Calculated properties

compound  symmetry  case  experiment  method  remark  result
tetragonal Ga₂CoSe₄  I4̄2m, no. 121  under biaxial strain of -0.75% in the (001) plane  -  GGA-PBEsol  -  maximum phonon frequency at Γ (simulation cell) 277.6 cm⁻¹; highest spin moment of any atom 2.024 Bohr magnetons; E_strained − E_unstrained 0.587 meV atom⁻¹; mean in-plane normal stress in the tension-positive convention -0.559 GPa
tetragonal CoYSi  P4/nmm, no. 129  -  -  LDA (VWN)  -  N(E) within ~0.2 eV of EF 0.990 states/eV per atom; highest spin moment of any atom 0.000 Bohr magnetons
Tl2BaSn2Te4  C2/m  +1.5% uniaxial strain along [010]  -  HSE06  -  calculated bandgap energy 0.81 eV
orthorhombic AuCu₂Ir₆Ta₃  Immm, no. 71  -  -  GGA-PBEsol  -  incompressibility 293 GPa
orthorhombic Al₃NiCu₂Ti₂Hf  Amm2, no. 38  -  -  MACE-MPA-0 (machine-learned potential)  -  formation energy -0.43 eV atom⁻¹
orthorhombic HgCu₂SiS₂Se₂  Fmm2, no. 42  -  -  HSE06  -  volume 21.1 A^3/atom
cubic HfSrO₃  -  pressure: 10 GPa  HfSrO3 (orthorhombic perovskite, Pnma) at ambient pressure: static permittivity = 26.2 (300 K, parallel-plate capacitance)  r²SCAN  -  static dielectric constant ε0 177.4
orthorhombic ordered Ga₂.₅Al₀.₅P₂Bi  Pmm2, no. 25  lattice fixed to that of Ga₅AlP₄Sb₂  -  HSE06  -  calculated minimum direct band gap 0.484 eV
rhombohedral ordered Mg₀.₈Cd₀.₂Se  R3m, no. 160  -  -  GGA-PBEsol  -  wavenumber of the lowest-lying optical phonon at the Brillouin zone centre (negative if imaginary) 28.58 cm⁻¹; ε∞ (isotropic average) 5.217; direction-averaged lattice contribution to the thermal conductivity at 300 K 6.988 W/(m·K); lattice thermal conductivity perpendicular to the c axis at 300 K 8.554 W/(m·K); lattice thermal conductivity (κxx + κyy + κzz)/3 at 300 K with one isotope per element 7.313 W/(m·K); directionally averaged long-wavelength refractive index 2.284
orthorhombic Ni₂CoFe₃Ge₂  Fmmm, no. 69  -  -  PET-OMat-S (machine-learned potential)  -  wavenumber of the lowest-lying optical phonon at the Brillouin zone centre (negative if imaginary) 28.77 cm⁻¹
trigonal SnSe  P3m1, no. 156  under biaxial strain of +1.2% in the (0001) plane  -  rVV10  doubtful: it relaxed to a cell whose proportions differ from the given one's by over 8%  wavenumber of the lowest-lying optical phonon at the Brillouin zone centre (negative if imaginary) 126.3 cm⁻¹
orthorhombic Al₃CuPtRu  Amm2, no. 38  -  -  PET-MAD-S 1.6 (machine-learned potential)  -  wavenumber of the lowest-lying optical phonon at the Brillouin zone centre (negative if imaginary) 90.49 cm⁻¹
Ba4GeP  P4/mmm  -  -  HSE06  -  wavenumber of the lowest-lying optical phonon at the Brillouin zone centre (negative if imaginary) 31.87 cm⁻¹
tetragonal La₂Al  P4/mmm, no. 123  lattice fixed to that of MgLa₂  -  r²SCAN  -  calculated bandgap energy 0.00 eV
rhombohedral AlTe  R3m, no. 160  -  -  rev-vdW-DF2  -  volume 31.3 A^3/atom
cubic PtV₃N  Pm3̄m, no. 221  -  -  r²SCAN  without LO-TO splitting  highest-frequency Γ mode without LO–TO splitting 708 cm⁻¹
cubic Sc₃LaS₄  Pm3̄m, no. 221  under biaxial strain of +1.5% in the (001) plane  -  HSE06  without LO-TO splitting  highest-frequency Γ mode without LO–TO splitting 391 cm⁻¹
tetragonal Al₃Cd₅  P4/mmm, no. 123  -  -  r²SCAN  -  N(E) within ~0.2 eV of EF 0.314 states/eV per atom
AuAlSe2  P2/c  -  -  HSE06  -  calculated bandgap energy 1.38 eV
Cd2GeSiN4  I-4  -  -  GGA-PBEsol  -  single-crystal elastic constant C13 145.1 GPa; single-crystal elastic constant C33 206.5 GPa; single-crystal elastic constant C44 115.8 GPa; Poisson's ratio from the Hill-averaged bulk and shear moduli 0.300; aggregate compressional wave velocity VP 6.608 km/s; transverse elastic wave velocity in the polycrystal 3.534 km/s
AuAsO2  P21/m  -0.8% biaxial strain in the (001) plane  -  GGA-PBEsol  -  volume 14.4 A^3/atom
AlPd2Cu  Fm-3m  -  -  r²SCAN  -  volume 13.6 A^3/atom
Fe7Pd  Im-3m  -  -  HSE06  -  calculated bandgap energy 0.00 eV
hexagonal ordered Ge₀.₅Si₀.₅C  P6̄m2, no. 187  pressure: 4.5 GPa  -  HSE06+D3(BJ)  -  calculated minimum direct band gap 2.259 eV